Crystal	Space group	Case	Functional	Mean atomic volume [Å³ per atom]	expt.
Z phase (TaCrN)	-	(001)-plane biaxial strain: -1.5%	HSE06	10.7	-
Zn2RhCu	P4mm	-	r²SCAN	13.1	-
B3As2Sb	P3m1	(10-10)-plane biaxial strain: -1.5%	PBEsol	14.6	-
Zn	C2/m	-	r2SCAN+D3(BJ)	14.0	Zn (P63/mmc): volume 15.21 Å³/atom (diffraction)